{"formula": "Al1 Li1 Mg2 Te4", "sg": "Pmn21", "xc": "HSEsol", "net magnetic moment μ [μ_B/atom]": 0.00}
{"formula": "Co1 I6 Nb1", "sg": "R3", "xc": "r²SCAN+U+rVV10", "remark": "the magnetic order is undecided", "max. atomic moment [μ_B]": 2.59, "volume magnetization μ_0M [T]": 0.00, "energy of the lowest non-ferromagnetic order relative to the ferromagnetic state [meV per magnetic atom]": -1}
{"formula": "dicopper tin trisulfide", "sg": "Cc", "xc": "r²SCAN", "average volume per atom [Å³/atom]": 20.0, "lab value": "volume = 20.06 Å³/atom (293 K, diffraction)"}
{"formula": "FeCoB", "sg": "P4/mbm", "xc": "r²SCAN", "max. atomic moment [μ_B]": 2.47, "volume magnetization μ_0M [T]": 1.64, "Fermi-level spin polarization magnitude [%]": 70, "energy of the lowest non-ferromagnetic order relative to the ferromagnetic state [meV per magnetic atom]": 117}
{"formula": "Ni6Si2B", "sg": "P-62m", "xc": "PBE", "shear modulus [GPa]": 77, "Young's modulus E [GPa]": 206}
{"formula": "Ca2Pt2Ge", "sg": "Immm", "xc": "PBE", "average volume per atom [Å³/atom]": 21.5}
{"formula": "KAu3Po2", "sg": "P-3m1", "xc": "r²SCAN+rVV10", "shear modulus [GPa]": 9, "Young's modulus E [GPa]": 23}
{"formula": "Ru7 Sc4 Si6", "sg": "Im-3m", "xc": "r²SCAN", "computed VBM–CBM gap [eV]": 0.00}
{"formula": "Ac2CoInO6", "sg": "C2/m", "xc": "r²SCAN+U", "enthalpy of formation [eV per atom]": -2.68}
{"formula": "As2 Ca4 Li1 Te1", "sg": "I4/mcm", "xc": "PBE", "max. atomic moment [μ_B]": 0.04, "volume magnetization μ_0M [T]": 0.05, "Fermi-level spin polarization magnitude [%]": 47, "energy of the lowest non-ferromagnetic order relative to the ferromagnetic state [meV per magnetic atom]": 15}
{"formula": "Cr1 Eu1 Nb1 O6 Sr1", "sg": "F-43m", "xc": "r²SCAN", "average volume per atom [Å³/atom]": 12.2}
{"formula": "Ba1 Mo3 S3", "sg": "P63/m", "xc": "r²SCAN", "bulk modulus B_0 [GPa]": 66}
{"formula": "K1 Lu1 Mg2 Pb2", "sg": "P4/nmm", "xc": "r²SCAN", "theoretical density [g/cm3]": 6.43, "energy of cohesion [eV per atom]": 2.70, "DOS(E_F) [per eV per atom]": 0.37}
{"formula": "BaCa2Br6", "sg": "P-31m", "xc": "PBE", "average volume per atom [Å³/atom]": 37.9}
{"formula": "titanium(IV) oxide", "sg": "I4/mmm", "xc": "r²SCANh", "computed min. direct gap [eV]": 3.66, "theoretical density [g/cm3]": 3.76, "energy relative to the most stable decomposition products [meV per atom]": 48, "lab value": "TiO2 (anatase, I41/amd): smallest direct gap = 3.5 eV; TiO2 (phase not stated): density = 4.25 g/cm³ (theoretical density)"}
{"formula": "Li3 Mn1 N3 Sr1", "sg": "R-3", "xc": "HSE06", "computed VBM–CBM gap [eV]": 2.67, "lab value": "band gap = 1.11 eV (powder, diffuse reflectance)"}
{"formula": "Na4Fe2ZnAs4", "sg": "I-42m", "xc": "r²SCAN+rVV10", "theoretical density [g/cm3]": 4.20, "energy relative to the most stable decomposition products [meV per atom]": 69, "energy of cohesion [eV per atom]": 2.96}
{"formula": "tantalum dioxide fluoride", "sg": "P3121", "xc": "r²SCAN+rVV10", "theoretical density [g/cm3]": 6.50, "energy relative to the most stable decomposition products [meV per atom]": -16, "energy of cohesion [eV per atom]": 7.02}
{"formula": "Cs1 F3 Ge1", "sg": "R3m", "case": "compare: mixture", "xc": "PBE", "electronic band gap at the PBE level [eV]": 3.96}
{"formula": "Bi1 I4 Li5", "sg": "P21/m", "xc": "r²SCAN+D4", "net magnetic moment μ [μ_B/atom]": 0.00}
{"formula": "Co1 Cu1 O6 Se2", "sg": "P21/c", "xc": "r²SCAN+U", "computed VBM–CBM gap [eV]": 0.96}
{"formula": "Bi2 F17 Na2 Sc3", "sg": "P-1", "case": "ISPIN = 1", "xc": "r²SCAN+rVV10", "bulk modulus B_0 [GPa]": 33}
{"formula": "MnWO5", "sg": "P-1", "xc": "r²SCAN+rVV10", "average volume per atom [Å³/atom]": 10.3}
{"formula": "Cl6 Co1 Tl3", "sg": "P21/c", "xc": "r²SCAN+U", "net magnetic moment μ [μ_B/atom]": 0.21}
{"formula": "rhodium diantimonide", "sg": "P21/c", "xc": "HSE06", "computed min. direct gap [eV]": 0.26}
{"formula": "U2Co2In", "sg": "P4/mbm", "xc": "r²SCAN", "enthalpy of formation [eV per atom]": -0.07}
{"formula": "Au1 Cs5 Se2", "sg": "P4/nmm", "xc": "r²SCAN+rVV10", "theoretical density [g/cm3]": 4.63, "energy relative to the most stable decomposition products [meV per atom]": 24, "energy of cohesion [eV per atom]": 2.68}
{"formula": "ordered PtGe0.5Si0.5", "sg": "Pmn21", "xc": "r²SCAN", "average volume per atom [Å³/atom]": 15.7}
{"formula": "Ac1 F2 Li1 Te1", "sg": "R3m", "xc": "r²SCAN", "clamped-ion permittivity ε_∞ computed with the r2SCAN functional": 4.37}
{"formula": "ThSeS", "sg": "Pnma", "xc": "r²SCAN+rVV10", "enthalpy of formation [eV per atom]": -2.25}
{"formula": "antifluorite Be2Si", "xc": "LAK", "net magnetic moment μ [μ_B/atom]": 0.00}
{"formula": "Br2 Cl10 Cr3 Cs4", "sg": "Cm", "xc": "r²SCAN+U", "remark": "the magnetic order is undecided", "max. atomic moment [μ_B]": 3.47, "volume magnetization μ_0M [T]": 0.21, "energy of the lowest non-ferromagnetic order relative to the ferromagnetic state [meV per magnetic atom]": 0.0}